Simulation summary

r²SCAN predicts that Li₂Ti₂NbN₅ (space group C2/m) (no spin) has a D_calc of 4.69 g/cm^3 and an E_coh per atom of 5.71 eV/atom.
r²SCAN predicts that MnFeSi₂ (space group P2₁) has a shear modulus G of 119 GPa and a Young's modulus E of 295 GPa.
r²SCAN gives Be₂B₆O₁₁ (space group P-1) an average volume per atom of 7.1 Å3/atom.
r²SCAN predicts that W₅RuCd (space group P4/nmm) has a formation energy from the elements of 0.01 eV/atom.
r2SCAN+rVV10 gives Ag₂TaSbO₆ (space group P2₁) a formation energy from the elements of -1.71 eV/atom.
r²SCAN predicts that Ba2Sc2Te5 (space group Pnma) has an average volume per atom of 34.7 Å3/atom.
Experiment gives CdAs2 (I4122) a band gap of 0.99 eV (300 K, optical absorption). r2SCAN+rVV10 gives CdAs2 (space group I4122) a calculated VBM–CBM gap of 0.62 eV.
r2SCAN+U predicts that CsSrFe3O6 (space group P21) has a site magnetic moment (max.) of 3.70 μB, a saturation magnetisation μ_0M_s of 0.00 T and an energetic preference for ferromagnetism over the lowest-lying alternative ordering of -270 meV per magnetic atom.
r2SCAN+rVV10 predicts that V3Te2Se (space group Pbcm) has an average volume per atom of 21.1 Å3/atom.
r²SCAN gives CuAl2PN4 (space group Pnma) a D_calc of 4.17 g/cm^3, a signed distance to the hull of all other phases (positive above) of 34 meV per atom and an E_coh per atom of 5.17 eV/atom.
r2SCAN+rVV10 predicts that Cu₃SF (space group Amm2) has a D_calc of 4.92 g/cm^3, a signed distance to the hull of all other phases (positive above) of 176 meV per atom and an E_coh per atom of 3.79 eV/atom.
r2SCAN+rVV10 predicts that Bi₂NbO₅ (space group P-1) has an average volume per atom of 14.9 Å3/atom.
r²SCAN predicts that MgFeCu₂ (space group P-1) (remark: the magnetic order is undecided) has a net magnetization of 0.68 μB per atom.
r²SCAN predicts that Cu3Zn2O5 (space group P222) has a site magnetic moment (max.) of 0.58 μB, a saturation magnetisation μ_0M_s of 0.00 T and an energetic preference for ferromagnetism over the lowest-lying alternative ordering of -52 meV per magnetic atom.
r²SCAN gives Sr₂YSnN₃ (space group P2₁/m) a net magnetization of 0.00 μB per atom.
r2SCAN+rVV10 gives BiAuSc2O6 (space group Cmmm) a net magnetization of 0.00 μB per atom.